Calculated properties

Compound & Symmetry & measured & Theory & Volume [Å³ per atom] \\
\hline
triclinic TlHgF$_{6}$ & P$\bar{1}$, No. 2 & - & BEEF-vdW & 17.2 \\
rhombohedral ordered Rb$_{0.5}$Na$_{0.5}$SnCl$_{3}$ & R3, No. 146 & - & DFT-r2SCAN & 32.6 \\
Ta2O5 & C2/m & Ta2O5 (Pmmm): volume = 12.73 Å³/atom (diffraction) & r²SCAN+D3(BJ) & 13.8 \\
orthorhombic PdPtMgGe & Pmmm, No. 47 & - & SCAN & 14.8 \\
tetragonal In$_{5}$AuSc & P4/mmm, No. 123 & - & BEEF-vdW & 25.1 \\
cubic TaHf$_{3}$As & Pm$\bar{3}$m, No. 221 & - & DFT-r2SCAN & 23.0 \\
tetragonal ordered Cd$_{0.25}$Mg$_{0.75}$O & P$\bar{4}$m2, No. 115 & - & r²SCAN+rVV10 & 12.8 \\
Si2SSe3 & C2 & - & PET-OMat-S (machine-learned potential) & 26.7 \\